Computed values

* GaNaGeS4 [I-4], Ge-site Al (Al_{Ge}), 1 in 4: LDA net μ_spin per cell 0.927 μB, maximum site-projected spin moment 0.158 μB
* GeSe2 [Fdd2]: GGA-PBEsol atomic volume 26.7 Å³ per atom
* Cs3SO4F [P-43m], neutral O interstitial, 36-atom cell: HSE (remark: doubtful: differences from other cells or methods may come from unequal k-meshes, smearings or other settings) maximum site-projected spin moment 1.422 μB
* RhMnBaP2 [I-4m2], (100) surface plane, 5.9 Å film: r²SCAN D(E) averaged from about 0.2 eV below to about 0.2 eV above E_F 0.315 states/eV per atom, spin polarization near the Fermi level -5.91 %, maximum site-projected spin moment 3.518 μB
* Pt2In3, (0001) film, about 11 Å thick, with Sn for the outermost In: GGA-PBEsol workfunction 4.32 eV
* TaTi4N4 [I4/m], neutral vacancy on the Ti sublattice (V_{Ti}), 36-atom cell: r²SCAN D(E) averaged from about 0.4 eV below to about 0.4 eV above E_F 0.423 states/eV per atom
* Ba4PBiO [I4mm], (100) surface, 10.2 Å film: HSE CBM depth below vacuum 1.46 eV
* Mo8W [I4/mmm], (101) surface plane, 8.9 Å film: HSE workfunction 3.83 eV
* CrInS3 [Cmc2_1], nanosheet, 1 layer: PBEsol+DMFT maximum dynamically screened moment of a d shell in the paramagnetic state 3.146 μB, maximum instantaneous local moment of a d shell 3.349 μB
* Al3Cu2NiHf2Sc [Amm2]: r²SCAN a-axis length 3.983 Å, unit-cell parameter b 11.16 Å, cell length c 6.463 Å
* IrCr2 [Fd-3m], neutral vacancy on the Ir sublattice (V_{Ir}), 24-atom cell: r²SCAN D(E) averaged from about 0.4 eV below to about 0.4 eV above E_F 0.757 states/eV per atom
* Co2PdGe2 [P4/mbm], (100) surface plane, 10.2 Å film: PBEsol+DMFT maximum dynamically screened moment of a d shell in the paramagnetic state 1.009 μB, maximum instantaneous local moment of a d shell 1.639 μB, quasiparticle mass enhancement 2.269
* HgHfTiAg [Cmm2]: rev-vdW-DF2 D(E) averaged from about 0.4 eV below to about 0.4 eV above E_F 0.586 states/eV per atom
* Cs2PuO2Cl4 [C2/m]: LDA+U maximum site-projected spin moment 2.333 μB
* Cu4YP2 [P4_2/mnm], neutral vacancy on the Y sublattice (V_{Y}), 28-atom cell, from the pure elements: N12 (remark: doubtful: it includes the strain energy of another functional's geometry) E_f 4.18 eV
* OsLaGe3 [I4mm], (100) surface plane, 4.4 Å film: r²SCAN+D3(BJ) workfunction 4.15 eV
* Ga6Rh4Sr [P-6m2], neutral Sr interstitial (Sr_{i}), 33-atom cell: GGA-PBEsol D(E) averaged from about 0.4 eV below to about 0.4 eV above E_F 0.415 states/eV per atom
* NbScB3 [Cmcm], (001) surface plane, 9.3 Å film: r²SCAN+D3(BJ) (remark: doubtful: it includes the strain energy of another functional's geometry) surface energy 3.72 J m-2
* AuCuO2 [P6_3/mmc], O-site S (S_{O}), 1 in 16: HSE substitutional energy 1.64 eV
* Ba2Cu4AsSb3 [C222], P substituting for Sb (4-fold site), 1 in 9: OFR2 (remark: doubtful: it includes the strain energy of another functional's geometry) substitutional energy -0.19 eV
* InMnF3 [Ama2]: HISS (remark: not the ground state) net magnetization 1.00 Bohr magnetons per atom
* K2N2F [P-1]: SOGGA D(E) averaged from about 0.4 eV below to about 0.4 eV above E_F 0.385 states/eV per atom
* Pt7Cu5 [C2], Ni substituting for Pt (site 3 of 5), 1 in 21: GGA-PBEsol D(E) averaged from about 0.4 eV below to about 0.4 eV above E_F 0.946 states/eV per atom
* AuI [Fddd], I-site Br (Br_{I}), 1 in 16: LDA calculated width of the largest electronic gap close to E_F 1.756 eV, calculated occupied-unoccupied gap 1.756 eV
* ZnN2H4Te [P21], neutral H vacancy (site 1 of 4), 32-atom cell: HSE (remark: doubtful: the result may have an error that comes from the set-up or the analysis) maximum site-projected spin moment 0.230 μB
* CaLaPt4Sn2 [P-6m2], Pb substituting for Sn, 1 in 8: GGA-PBEsol D(E) averaged from about 0.4 eV below to about 0.4 eV above E_F 0.505 states/eV per atom
* orthorhombic Ba2SiO4: HSE (remark: doubtful: it includes the strain energy of another functional's geometry) formation energy -3.09 eV per atom; vs measured: formation enthalpy -2297 kJ/mol (298 K, calorimetry)
* AgPd2Mg [P4/mmm], neutral vacancy on the Ag sublattice (V_{Ag}), 32-atom cell, from the pure elements: GGA-PBEsol E_f 1.67 eV
* Ba4Zn3Ge [Pmm2]: r²SCAN+D3(BJ) D(E) averaged from about 0.4 eV below to about 0.4 eV above E_F 0.849 states/eV per atom
* NiCa2O4 [Fd-3m]: HSE maximum site-projected spin moment 2.072 μB
* MgSrBa2 [P4/mmm], (110) surface plane, 9.2 Å film: r²SCAN+SOC (remark: doubtful) D(E) averaged from about 0.2 eV below to about 0.2 eV above E_F 1.443 states/eV per atom
* MgIn5Se8 [I-4m2], neutral Se vacancy (next to 3 In and 1 Mg), 28-atom cell: r²SCAN+SOC D(E) averaged from about 0.4 eV below to about 0.4 eV above E_F 0.194 states/eV per atom